Calculated properties

According to PET-OMAD-S+D3(BJ) (machine-learned potential), Rb2TeS2 (space group Cmc21) has a mean atomic volume of 28 A^3/atom.
According to PET-MAD-S 1.6 (machine-learned potential), ZnTe (space group No. 62) (remark: doubtful: it relaxed to a cell whose proportions differ from the given one's by over 8%) has a mean atomic volume of 29 A^3/atom. Measurements on ZnTe (F-43m) find a volume of 28.22 Å³/atom (diffraction).
At the PET-OMat-S (machine-learned potential) level, Ba₂Pt₃Ga (space group No. 25) shows a mean atomic volume of 27 A^3/atom.
According to DFT-PBEsol, W₃Si₂Ge₄ (space group No. 5) has a mean atomic volume of 14 A^3/atom.
At the HISS level, WMoSi₂C₄ (space group No. 156) (+1% uniaxial strain along [0001]) shows a mean atomic volume of 11 A^3/atom.
According to DFT-r2SCAN, hcp Co (space group No. 194) has a mean atomic volume of 11 A^3/atom. Experimentally, Co (P63/mmc) has a volume of 11.07 Å³/atom (diffraction).
At the DFT-PBEsol level, SrCa₂SSe₂ (space group No. 71) (-1.2% biaxial strain in the (001) plane) shows a mean atomic volume of 25 A^3/atom.
According to GFN1-xTB (tight binding), Ga₃BP₄ (space group No. 115) has a mean atomic volume of 20 A^3/atom.
At the DFT-r2SCAN level, HfS₂ (space group No. 60) shows a mean atomic volume of 22 A^3/atom.
At the PET-MAD-S 1.6 (machine-learned potential) level, In₃Al₃P₂Sb₄ (space group No. 156) shows a mean atomic volume of 29 A^3/atom.
According to vdW-DF3-opt2, L12 Pt₃Ag has a mean atomic volume of 16 A^3/atom. Experiment gives it a volume of 14.83 Å³/atom (diffraction).
At the DFT-r2SCAN level, Nb₃Ru (space group No. 223) shows a mean atomic volume of 17 A^3/atom.
At the PET-MAD-S 1.6 (machine-learned potential) level, Y₂La₄Pd₃Pt₃ (space group No. 139) shows a mean atomic volume of 23 A^3/atom.
According to PET-OMat-S (machine-learned potential), CsNa₂Sb (space group No. 225) has a mean atomic volume of 34 A^3/atom.
At the rev-vdW-DF2 level, Tl₂PdClBr₃ (space group No. 38) shows a mean atomic volume of 33 A^3/atom.
According to DFT-PBEsol, CaAgAl4 (space group F-43m) has a mean atomic volume of 19 A^3/atom.